Computed values

## InGa5N2As4 in Pm
DFT-PBEsol results
density: 5.717 g cm⁻³
⟨d$_{NN}$⟩: 2.195 Å
lattice parameter a: 6.562 Å
unit cell dimension b: 3.806 Å
cell parameter along the c axis: 9.201 Å
conventional unit-cell parameter β: 90.13 deg

## NbMoS$_4$ in P$\bar{6}$m2, hexagonal, pressurized to 1.5 GPa
PBE+D3(BJ) results
calculated band gap: 0.00 eV

## Zr$_2$Cd in I4/mmm, tetragonal
DFT-PBEsol results
density: 7.640 g cm⁻³
⟨d$_{NN}$⟩: 3.034 Å
lattice parameter a: 3.034 Å
cell parameter along the c axis: 13.93 Å
mean Cd-site bond distance (CN = 12): 3.130 Å

## CsCl-type ScAg
DFT-PBEsol results
density: 6.555 g cm⁻³
⟨d$_{NN}$⟩: 2.930 Å
lattice parameter a: 3.383 Å
mean Ag-site bond distance (CN = 8): 2.930 Å
measured: a = 3.412 Å (diffraction)